Simulation summary

We ran r2SCAN+rVV10 on TlBi(IO3)4 [Cc] (remark: without LO-TO splitting) and found that its highest zone-center phonon is 808 cm-1.
We ran r²SCAN on Li2PtSn [P42/mmc] (spin polarization neglected) and found that its formation energy is -0.66 eV/atom.
When Mo3Al2Si4 [C222] is calculated with r²SCAN, the volume is 13.9 Å³/atom.
When SbSeBr [Pnma] is calculated with HSE06+D3, the theoretical least direct gap is 2.12 eV, the density is 5.73 g/cm³ and the energy above competing phases is -32 meV/atom. In experiments on it, the density is 5.57 g/cm³ (298 K, X-ray).
We ran GGA-PBEsol on SrMgF4 [Cmc21] and found that its volume is 13.3 Å³/atom. In experiments on SrMgF4 (P21), the volume is 13.31 Å³/atom (298 K, diffraction).
When marcasite-type OsTe2 is calculated with r²SCAN, the magnetic moment is 0.00 μB/atom.
When ScZrZn2 [Fm-3m] is calculated with isotropic Eliashberg theory in PBEsol, the superconducting temperature by isotropic Eliashberg theory is 0.5 K.
When ThPtAu [Cmcm] is calculated with r²SCAN, the magnetic moment is 0.00 μB/atom.
We ran r²SCAN on LaIr [Pnma] and found that its magnetic moment is 0.00 μB/atom.
When PbTaF7 [P21/m] is calculated with HSE06 (remark: without LO-TO splitting), the highest zone-center phonon is 661 cm-1.
We ran optB86b-vdW on NaCl-type SnS and found that its density is 5.12 g/cm³, its energy above competing phases is 40 meV/atom and its states at Fermi level is 0.01 per eV per atom. When SnS (Pnma) is measured, the density is 5.08 g/cm³ (288 to 298 K).
We ran r2SCAN+rVV10 with independent particles and HSE06's gap, where absorption reaches 1 per μm on RbBr2Cl [Pnma] (remark: by direct transitions alone, 0.06 eV above the indirect gap) and found that its photon energy at which absorption reaches 1 per μm is 3.51 eV.
When Ba2HfTiO6 [Fm-3m] is calculated with HSE06, the theoretical least direct gap is 3.99 eV and the theoretical band gap with spin-orbit coupling is 3.96 eV. As measured, BaHf0.5Ti0.5O3 (alloy, amorphous) has an optical gap of 4.6 eV (film, direct allowed transition fit, spectroscopic ellipsometry).
We ran r²SCAN on LiTmSn2 [P4/mmm] and found that its density is 7.52 g/cm³ and its states at Fermi level is 0.533 per eV per atom.
We ran r²SCAN on CdGeO3 ilmenite [R-3] and found that its least Grüneisen parameter of a zone-centre line above 50 cm⁻¹ is 0.84, its highest zone-centre line's Grüneisen parameter is 1.16, its highest zone-centre line's slope with pressure is 4.74 cm⁻¹ per GPa, its highest vibration at Γ, without the longitudinal shift is 704 cm⁻¹, its slope with pressure of the highest Raman-active line is 4.74 cm⁻¹ per GPa and its bulk modulus under hydrostatic pressure is 173 GPa.
We ran r²SCAN on HfRe2O9 [P-4m2] and found that its formation energy is -2.16 eV/atom.
We ran r²SCAN on NaZn3BO5 [P1] and found that its electron effective mass is 0.35 m_e.
We ran r2SCAN+U on MnTiO3 [Pnma] and found that its formation energy is -2.79 eV/atom. Measurements on MnTiO3 (pyrophanite, R-3) find a formation enthalpy of -1358.6 kJ/mol (298.15 K).
We ran r²SCAN on Th3AlC [Pm-3m] and found that its width of the hyperbolic range of photon energy is 0.00 eV, its chroma C* is 4, its lightness L* is 82, its redness a* is 3, its yellowness b* is 3 and its least plasma energy over polarisations is 4.18 eV.
We ran r²SCAN on RbSbBrF3 [P-1] and found that its magnetic moment is 0.00 μB/atom.
When MoSi2N4 [P63/mmc] is calculated with r²SCAN, the formation energy is -1.10 eV/atom.
We ran r2SCAN+rVV10 on PbTeO3 [P21/m] and found that its theoretical band gap is 2.46 eV.
When LiHCl2 [Pmn21] is calculated with HSE06, the volume is 19.8 Å³/atom.
We ran r²SCAN on ThIrPt2 [P4/mmm] and found that its theoretical band gap is 0.00 eV.